Q: What does RPBE give for Cu2O (space group Pn-3m) (+1.6% biaxial strain in the (001) plane) (remark: without LO-TO splitting)?
A: The top optical phonon is 580 cm⁻¹.
In experiments on unstrained Cu2O (cuprite, Pn-3m), the highest zone-centre phonon is 605 cm⁻¹ (single crystal, infrared reflectance with Kramers-Kronig transformation).

Task: estimate the MACE-MPA-0 (machine-learned potential) result for Al8C3Si3 (space group Cm, no. 8) (remark: without LO-TO splitting).
Answer: top optical phonon 678 cm⁻¹

Task: estimate the DFT (PBEsol) result for Cd2HgS3 (space group I-4m2, no. 119) (-1% biaxial strain in the (001) plane) (remark: without LO-TO splitting).
Answer: top optical phonon 287 cm⁻¹

Q: What does MACE-MPA-0 (machine-learned potential) give for Ga5Al2P2As5 (space group R3m) (remark: without LO-TO splitting)?
A: The top optical phonon is 358 cm⁻¹.